DFT results

1. MgHfNi₄ in F4̄3m, cubic, (001) biaxial strain, ε = -2.4%: r2SCAN D(E) averaged from about 0.2 eV below to about 0.2 eV above EF 0.634 states/eV per atom, energy relative to the unstrained structure 12.05 meV per atom, ⟨σ∥⟩ (tension positive) -6.391 GPa
2. Fe₄Pt₃Ag₂ in C2/m, monoclinic: EAM (force field) bulk modulus 191 GPa
3. ZnGaAsS in R3m, rhombohedral, (0001) biaxial strain, ε = +1.6%: r2SCANh calculated min. direct gap 1.874 eV
4. ordered WS₀.₇₅Se₁.₂₅ in Pm, monoclinic, (001) biaxial strain, ε = +1.6%: r2SCAN+D3(BJ) length of lattice vector a 5.716 Å, lattice parameter b 3.301 Å, unit-cell edge length c 12.75 Å, density ρ 8.466 g/cc, ⟨dNN⟩ 2.469 Å, shortest Se nearest-neighbour distance 2.532 Å
5. D03-ordered Fe₃Al, uniaxial [111] strain of -3.6%: HSE06 calculated E_gap 0.00 eV [experiment: unstrained Fe3Al (Fm-3m): band gap = 0 eV (metallic, no gap)]
6. Hf₃GeN in Cmcm, orthorhombic, (100) biaxial strain, ε = +0.8%: PBEsol V/N 15.9 Å³ per atom
7. Pd4Tl3 in R-3: r2SCAN V/N 18.8 Å³ per atom
8. GaNbO₄ in C2/m, monoclinic, (001) biaxial strain, ε = +3%: r2SCAN calculated min. direct gap 4.077 eV
9. BaCaMn₄As₄ in Pm, monoclinic, (001) biaxial strain, ε = -1%: PBEsol maximum first-shell bond length around calcium 3.205 Å, out-of-plane strain ε⊥ for the (001) orientation 0.637 %
10. C20H20F6O4PS12 in P-1, at 1 GPa: PBEsol+D3 calculated E_gap 0.00 eV
11. CrRh₄ in I4/m, tetragonal, (001) biaxial strain, ε = -1%: MS-B86bl D(E) averaged from about 0.2 eV below to about 0.2 eV above EF 0.915 states/eV per atom, electron spin polarization in an energy window around EF 26.75 %, maximum spin magnetic moment on a single atom 2.522 μB
12. Sc₅RhAu₄ in P4/mmm, tetragonal: OFR2 D(E) averaged from about 0.2 eV below to about 0.2 eV above EF 0.676 states/eV per atom
13. ZrRuMnAl in F4̄3m, cubic, uniaxial [001] strain of -1.6%: r2SCAN magnetic moment per atom 0.84 Bohr magnetons per atom
14. Al₂Zr₂TeSe in P4mm, tetragonal, (110) plane strained biaxially by +2%, remaining dimensions unchanged: revTPSS D(E) averaged from about 0.2 eV below to about 0.2 eV above EF 0.706 states/eV per atom, energy relative to the unstrained structure 9.736 meV per atom, ⟨σ∥⟩ (tension positive) 3.370 GPa
15. Br in Cmce, at 4 GPa: HSE06+D3 length of lattice vector a 6.285 Å, lattice parameter b 4.053 Å, unit-cell edge length c 8.428 Å, density ρ 4.945 g/cc, ⟨dNN⟩ 2.309 Å, shortest Br nearest-neighbour distance 2.309 Å [experiment: Br (Cmce): a = 6.726, b = 4.645, c = 8.702 Å (250 K, diffraction, on the paper's own axes); Br2 (orthorhombic, Cmce) at ambient pressure: density = 4.05 g/cm³ (123 K)]
16. ordered AlAs₀.₅Sb₀.₅ in R3m, rhombohedral: r2SCAN density ρ 3.983 g/cc, ⟨dNN⟩ 2.529 Å, length of lattice vector a 4.193 Å, unit-cell edge length c 41.18 Å, average distance from the Al site to its 4 nearest neighbors 2.572 Å